ScNi [Pm$\bar{3}$m] was studied in r²SCAN, where its ΔE$_f$ equals -0.48 eV atom⁻¹. Measurements on it find a formation enthalpy of -89.3 kJ/mol (give or take 0.024, by direct synthesis calorimetry).
B$_4$C [Cm] was studied in optB86b-vdW, where its ΔE$_f$ equals -0.12 eV atom⁻¹. Experiment gives B4C (R-3m) a formation enthalpy of -71.55 kJ/mol (298 K).
Within BEEF-vdW, delafossite CuGaO$_2$ is found to have a ΔE$_f$ of -1.31 eV atom⁻¹.
Within r2SCAN+rVV10, KEuPSe$_4$ [P2$_1$/m] is found to have a ΔE$_f$ of -1.16 eV atom⁻¹.
chalcopyrite CuAlTe$_2$ was studied in HSE, where its ΔE$_f$ equals -0.51 eV atom⁻¹.
Within DFT-LDA, K2AgVS4 [Fddd] is found to have a ΔE$_f$ of -0.98 eV atom⁻¹.
half-Heusler TiCoSb [F-43m] was studied in r2SCAN, corrected for spin-orbit coupling, where its ΔE$_f$ equals -0.66 eV atom⁻¹.
BiVO$_2$(SeO$_3$)$_2$ [P2$_1$/c] was studied in r2SCAN, corrected for spin-orbit coupling, where its ΔE$_f$ equals -1.38 eV atom⁻¹.
Within vdW-DF2, α-Dy$_2$S$_3$ is found to have a ΔE$_f$ of -2.23 eV atom⁻¹.
A15 Nb$_3$Au was studied in r2SCAN0, where its ΔE$_f$ equals -0.15 eV atom⁻¹.
Within r²SCAN, PbVO$_3$Cl [Pnma] is found to have a ΔE$_f$ of -2.10 eV atom⁻¹.
Within rVV10, claudetite (As$_2$O$_3$) [P2$_1$/c] is found to have a ΔE$_f$ of -1.27 eV atom⁻¹. Measurements on it find a formation enthalpy of -313 kcal/mol for As4O6 (monoclinic, 298 K).
Within r2SCAN+D4, Ga2SnGeS6 [Fdd2] is found to have a ΔE$_f$ of -0.60 eV atom⁻¹.
2H-WSe$_2$ was studied in revPBE+D3, where its ΔE$_f$ equals -0.57 eV atom⁻¹. Experiment gives it a formation enthalpy of -185.5 kJ/mol (powder, 298.15 K, fluorine combustion calorimetry).
Fe2P-type Pd$_2$Ge was studied in OFR2, where its ΔE$_f$ equals -0.53 eV atom⁻¹.
cubic SiP$_2$ was studied in optB88-vdW, where its ΔE$_f$ equals -0.11 eV atom⁻¹.
Hf$_2$SnC MAX phase [P6$_3$/mmc] was studied in B3LYP, where its ΔE$_f$ equals -0.71 eV atom⁻¹.
Within MACE-MPA-0 (a learned potential that was trained on PBE), at its own relaxed structure and not DFT's, rock-salt HfN [Fm$\bar{3}$m] is found to have a ΔE$_f$ of -1.76 eV atom⁻¹. In the lab, HfN (Fm-3m) shows a formation enthalpy of -369.3 kJ/mol (298 K).
Within revPBE, Dy$_4$GaSbS$_9$ [Aea2] is found to have a ΔE$_f$ of -1.48 eV atom⁻¹.
hexagonal Mn5Si3 [P63/mcm] was studied in r2SCAN+rVV10, where its ΔE$_f$ equals -0.40 eV atom⁻¹. When it is measured, the formation enthalpy is -0.2603 eV/atom (298 K).
Within r2SCAN0, CsBa$_2$SnS$_4$Cl [P2$_1$/c] is found to have a ΔE$_f$ of -1.90 eV atom⁻¹.
K$_2$B$_4$O$_7$ [P$\bar{1}$] was studied in r2SCANh, where its ΔE$_f$ equals -2.59 eV atom⁻¹. As measured, K2B4O7 (phase not stated) has a formation enthalpy of -796.9 kcal/mol (polycrystal, 298 K, solution calorimetry).
Cs$_2$In$_2$(Te$_4$O$_{10}$)(TeO$_3$)$_2$ [P$\bar{1}$] was studied in vdW-DF-cx, where its ΔE$_f$ equals -1.34 eV atom⁻¹.
Within r²SCAN, Sc2Al [P63/mmc] is found to have a ΔE$_f$ of -0.37 eV atom⁻¹.
Within GGA-PBEsol, AuCl$_3$ [P2$_1$/c] is found to have a ΔE$_f$ of -0.33 eV atom⁻¹. Experimentally, it has a formation enthalpy of -117.6 kJ/mol (298.15 K).
bixbyite La$_2$O$_3$ was studied in r2SCANh, where its ΔE$_f$ equals -3.71 eV atom⁻¹. As measured, La2O3 (P-3m1) has a formation enthalpy of -1793 kJ/mol (298 K, combustion calorimetry).
Within BLYP, BiCu$_3$S$_3$ [P2$_1$2$_1$2$_1$] is found to have a ΔE$_f$ of -0.25 eV atom⁻¹. In experiments on it, the formation enthalpy is -209.9 kJ/mol (powder, 298 K, EMF with solid electrolyte).
FeB-type YNi [Pnma] (on the r2SCAN structure) was studied in RPA, where its ΔE$_f$ equals -0.44 eV atom⁻¹.
B2 GdRh was studied in GGA-PBEsol, where its ΔE$_f$ equals -0.74 eV atom⁻¹. Experimentally, GdRh (Pm-3m) has a formation enthalpy of -140 kJ/mol, or -0.75 eV per atom (give or take 0.022, by direct synthesis calorimetry).
Within r²SCAN, Ba$_8$Sn$_4$S$_{15}$ [Pca2$_1$] is found to have a ΔE$_f$ of -1.72 eV atom⁻¹.
chalcopyrite CuInSe2 [I-42d] was studied in PBE+D3, where its ΔE$_f$ equals -0.37 eV atom⁻¹. Experimentally, it has a formation enthalpy of -200 kJ/mol.
Within DFT-LDA, Y$_2$C electride [R$\bar{3}$m] is found to have a ΔE$_f$ of -0.33 eV atom⁻¹.